monoclinic NaAgCu2O4 [C2/m, no. 12]; hybrid DFT (HSE06); theoretical smallest valence-to-conduction band separation at the same k-point: 1.45 eV
cubic TlF [Fm-3m, no. 225]; HSEsol; theoretical smallest valence-to-conduction band separation at the same k-point: 2.79 eV; ρ_calc: 8.75 g/cm³ [observed: TlF (Pbcm): density = 8.36 g/cm³ (293 K)]
orthorhombic TaO(BO3) [Pmma, no. 51]; hybrid DFT (HSE06); theoretical smallest valence-to-conduction band separation at the same k-point: 4.98 eV; theoretical Eg^SOC: 4.64 eV; ρ_calc: 5.89 g/cm³; decomposition energy ΔEd (compound minus competing phases): 46 meV per atom [observed: TaO(BO3) (behierite, I41/amd): density = 7.86 g/cm³]
rhombohedral CaCdO2 [R-3m, no. 166]; r2SCANh; theoretical smallest valence-to-conduction band separation at the same k-point: 3.84 eV; ρ_calc: 5.79 g/cm³; decomposition energy ΔEd (compound minus competing phases): 1 meV per atom [observed: Cd0.5Ca0.5O (alloy, Fm-3m): optical gap = 2.83 eV]
trigonal Ag2SnTe2 [P-3m1, no. 164]; hybrid DFT (HSE06); theoretical smallest valence-to-conduction band separation at the same k-point: 1.12 eV
cubic Ra2CdWO6 [Fm-3m, no. 225]; r2SCANh; theoretical smallest valence-to-conduction band separation at the same k-point: 4.54 eV; ρ_calc: 9.34 g/cm³; decomposition energy ΔEd (compound minus competing phases): -46 meV per atom
monoclinic AuSeBr [P21/m, no. 11]; HSE06+D3; theoretical smallest valence-to-conduction band separation at the same k-point: 1.24 eV; ρ_calc: 8.13 g/cm³; decomposition energy ΔEd (compound minus competing phases): 49 meV per atom
Hg [Pm-3n]; DFT-PBE; theoretical smallest valence-to-conduction band separation at the same k-point: 0.92 eV
orthorhombic BaCuSbSe3 [Cmcm, no. 63]; hybrid DFT (HSE06); theoretical smallest valence-to-conduction band separation at the same k-point: 1.20 eV
triclinic BaAl2SiTe6 [P1, no. 1]; hybrid DFT (HSE06); theoretical smallest valence-to-conduction band separation at the same k-point: 2.38 eV
TlWF6 [R-3m]; DFT (r2SCAN); theoretical smallest valence-to-conduction band separation at the same k-point: 0.64 eV
tetragonal BiPdO2Br [I4mm, no. 107]; hybrid DFT (HSE06); theoretical smallest valence-to-conduction band separation at the same k-point: 1.73 eV
rhombohedral CaPbTi2O6 [R3, no. 146]; hybrid DFT (HSE06); theoretical smallest valence-to-conduction band separation at the same k-point: 3.67 eV
CuZn2InS4 [Pmn21]; hybrid DFT (HSE06); theoretical smallest valence-to-conduction band separation at the same k-point: 2.09 eV; ρ_calc: 4.38 g/cm³; decomposition energy ΔEd (compound minus competing phases): 6 meV per atom
trigonal RbLiCrO4 [P31c, no. 159]; DFT (r2SCAN); theoretical smallest valence-to-conduction band separation at the same k-point: 3.32 eV
tetragonal LiOH [P4/nmm, no. 129]; hybrid DFT (HSE06); theoretical smallest valence-to-conduction band separation at the same k-point: 5.97 eV